Relaxed structures from a DFT study of Br on F's site in MgF2 (P42/mnm)

They can include metastable forms and reference structures, such as a clean host or a free molecule. Learned potentials proposed many of the starting structures, and made any amorphous part.

A periodic cell (BrF51Mg26), relaxed in DD-RSH-CAM with forces of up to 0.24 eV/Å left:
78
Lattice="9.2388 0 -3.0447 0 4.6194 -9.1341 4.6194 9.2388 0" pbc="T T T"
Mg 6.913 6.903 -10.66
F 8.323 10.126 -10.653
F 8.157 5.359 -10.633
F 10.237 8.448 -10.577
Mg 11.447 11.456 -10.595
F 10.111 12.938 -10.639
Mg 9.229 4.614 -9.153
F 7.844 7.809 -9.153
Mg 4.614 4.673 -9.132
Br 1.316 5.962 -9.14
F 6.012 6.061 -9.121
F 10.686 6.067 -9.098
F 3.32 7.929 -9.137
Mg 9.213 9.236 -9.112
Mg 4.675 9.287 -9.13
F 10.6 10.637 -9.064
F 6.053 10.653 -9.142
F 12.417 12.41 -9.121
F 7.824 12.495 -9.141
F 5.529 3.739 -7.617
F 8.318 5.509 -7.632
Mg 6.934 6.936 -7.61
Mg 11.547 6.931 -7.574
F 10.133 8.341 -7.598
F 5.547 8.366 -7.588
F 3.708 10.123 -7.577
F 8.314 10.145 -7.611
F 12.984 10.168 -7.577
Mg 6.937 11.573 -7.629
Mg 11.547 11.556 -7.593
F 5.373 12.789 -7.592
F 3.838 5.641 -7.549
Mg 2.518 7.141 -7.451
F 7.851 3.187 -6.069
F 3.215 3.259 -6.134
Mg 4.661 4.641 -6.087
Mg 9.215 4.613 -6.118
F 6.069 6.041 -6.074
F 10.603 6.012 -6.13
F 7.85 7.84 -6.098
Mg 9.24 9.248 -6.093
F 6.071 10.653 -6.105
F 10.619 10.664 -6.099
Mg 4.683 9.3 -6.047
F 3.294 7.919 -5.937
Mg 2.327 2.331 -4.626
Mg 6.925 2.283 -4.574
F 0.899 3.721 -4.6
F 5.574 3.737 -4.586
F 10.242 3.827 -4.65
F 8.338 5.508 -4.568
F 3.766 5.564 -4.576
Mg 11.453 6.825 -4.598
Mg 6.968 6.947 -4.57
F 10.117 8.304 -4.575
F 12.789 9.98 -4.599
F 8.355 10.158 -4.584
F 5.569 8.364 -4.54
F 3.306 3.299 -3.205
F 6.029 1.4 -3.065
F 1.467 1.459 -3.095
Mg 4.697 4.681 -3.079
F 6.082 6.033 -3.062
Mg 9.255 9.236 -3.058
F 7.853 3.174 -3.045
Mg 9.244 4.564 -3.046
F 10.569 5.968 -3.034
F 12.269 7.628 -3.034
F 3.182 7.794 -3.022
F 7.835 7.861 -3.03
Mg 13.547 8.92 -3.049
Mg 4.63 9.236 -3.027
Mg 2.522 2.519 -1.692
F 3.839 1.014 -1.589
F 5.547 3.736 -1.547
F 3.715 5.501 -1.549
Mg 6.947 6.938 -1.53
F 5.386 8.166 -1.547

A periodic cell (BrF51Mg26, charge +5, net moment 1 μB), relaxed in HSE06:
78
Lattice="9.2388 0 -3.0447 0 4.6194 -9.1341 4.6194 9.2388 0" pbc="T T T"
F 10.371 13.052 -10.861
F 10.21 7.947 -10.816
F 8.39 9.883 -10.676
Mg 11.473 11.284 -10.709
F 8.109 5.428 -10.602
Mg 6.823 7.081 -10.617
Mg 4.716 4.438 -9.258
F 7.943 12.306 -9.251
F 3.385 7.711 -9.152
F 7.972 7.712 -9.172
Mg 4.589 9.431 -9.239
F 10.533 10.575 -9.182
F 5.954 10.819 -9.182
F 12.391 12.232 -9.248
Mg 9.262 9.163 -9.065
Mg 8.954 4.391 -9.018
F 10.337 6.065 -9.012
F 5.817 6.188 -9.012
Br 1.311 6.118 -7.799
F 5.595 3.7 -7.685
F 3.64 5.258 -7.709
Mg 4.392 6.975 -7.673
F 5.637 8.43 -7.672
F 12.831 10.076 -7.655
Mg 7.078 11.431 -7.676
F 1.132 4.296 -7.64
F 8.198 5.401 -7.6
Mg 7.166 6.992 -7.575
F 10.279 8.336 -7.608
F 3.633 9.963 -7.64
F 8.296 9.966 -7.606
Mg 11.481 11.461 -7.637
F 5.78 6.199 -6.317
F 3.257 3.126 -6.172
F 7.917 3.128 -6.188
F 10.59 6.063 -6.202
F 3.39 7.711 -6.186
F 5.913 10.8 -6.227
Mg 4.658 4.447 -6.108
Mg 9.261 4.588 -6.132
Mg 9.319 9.204 -6.065
Mg 4.634 9.363 -6.07
F 10.576 10.694 -6.072
F 7.949 7.765 -6.009
Mg 6.957 2.427 -4.666
F 8.176 5.447 -4.661
F 3.687 5.482 -4.697
Mg 2.289 2.284 -4.648
F 0.907 3.699 -4.636
F 10.207 3.717 -4.615
F 5.65 3.825 -4.585
Mg 11.479 6.748 -4.633
Mg 6.84 6.947 -4.582
F 5.533 8.425 -4.57
F 8.261 10.072 -4.644
F 12.782 10.05 -4.567
Mg 2.499 7.015 -4.526
F 10.368 8.449 -4.401
F 3.332 3.158 -3.211
Mg 9.132 4.584 -3.218
Mg 4.603 4.657 -3.133
F 10.514 5.925 -3.096
F 12.525 7.492 -3.063
Mg 11.895 9.226 -3.089
Mg 9.007 9.265 -3.087
Mg 4.525 9.365 -3.093
F 1.416 1.379 -3.037
F 5.988 1.434 -3.032
F 7.895 3.086 -3.044
F 5.932 6.117 -3.021
F 7.816 7.759 -3.004
F 3.353 7.782 -2.939
Mg 2.47 2.441 -1.673
F 3.562 5.367 -1.63
Mg 7.091 6.67 -1.564
F 3.693 0.857 -1.489
F 5.566 3.869 -1.54
F 1.201 1.286 -0.419

A periodic cell (BrF51Mg26, charge +1, atomic moments summing to 0.8 μB), relaxed in r2SCAN with forces of up to 0.15 eV/Å left:
78
Lattice="9.2388 0 -3.0447 0 4.6194 -9.1341 4.6194 9.2388 0" pbc="T T T"
F 8.378 5.622 -10.661
Mg 6.89 6.947 -10.659
Br 10.22 8.262 -10.654
F 8.237 10.219 -10.662
Mg 11.56 11.552 -10.677
F 10.179 12.922 -10.702
Mg 4.733 4.5 -9.164
F 12.465 12.44 -9.16
Mg 9.233 4.62 -9.144
F 1.503 5.924 -9.114
F 6.051 5.992 -9.147
F 3.336 7.722 -9.124
F 7.779 7.928 -9.129
Mg 4.635 9.234 -9.137
F 6.012 10.656 -9.097
F 10.568 10.666 -9.147
F 7.865 12.408 -9.122
Mg 8.973 9.496 -8.943
F 8.348 5.561 -7.66
F 5.613 3.622 -7.594
F 0.875 3.735 -7.628
F 3.91 5.288 -7.615
Mg 2.672 6.587 -7.614
Mg 6.923 6.918 -7.61
Mg 11.542 6.938 -7.617
F 5.538 8.334 -7.621
F 10.093 8.382 -7.614
F 3.627 10.077 -7.621
F 12.919 10.104 -7.642
Mg 11.594 11.511 -7.604
Mg 6.874 11.624 -7.562
F 8.247 10.251 -7.405
Mg 9.253 4.614 -6.162
F 7.857 3.208 -6.087
F 1.509 5.923 -6.115
F 5.99 6.027 -6.106
F 10.639 6.028 -6.107
F 3.33 7.726 -6.106
F 7.794 7.893 -6.11
Mg 4.633 9.232 -6.102
F 10.657 10.617 -6.073
F 5.957 10.679 -6.079
F 3.211 3.242 -6.047
Mg 4.719 4.515 -6.035
Mg 9.246 9.23 -6.023
F 8.238 5.623 -4.779
Mg 2.3 2.311 -4.554
Mg 6.937 2.293 -4.565
F 0.896 3.696 -4.595
F 10.098 3.769 -4.57
F 3.733 5.52 -4.574
Mg 11.553 6.935 -4.583
Mg 6.854 6.998 -4.605
F 5.515 8.376 -4.555
F 8.343 0.94 -4.547
F 5.555 3.682 -4.509
F 10.146 8.314 -4.547
F 8.319 10.155 -4.532
Mg 8.978 4.878 -3.244
Mg 9.22 0.014 -3.054
F 6.016 6.031 -3.064
F 10.567 6.047 -3.061
F 7.831 7.821 -3.062
F 3.206 7.853 -3.054
F 1.378 1.417 -3.028
F 6.037 1.388 -3.035
F 3.204 3.225 -3.021
F 7.805 3.296 -3.047
Mg 4.596 4.635 -3.036
F 12.468 7.83 -3.048
Mg 9.231 9.24 -3.04
Mg 4.592 9.264 -3.042
F 3.726 0.87 -1.492
Mg 2.299 2.316 -1.516
F 5.525 3.73 -1.529
F 3.69 5.522 -1.495
Mg 6.861 6.983 -1.522
F 5.495 8.347 -1.528
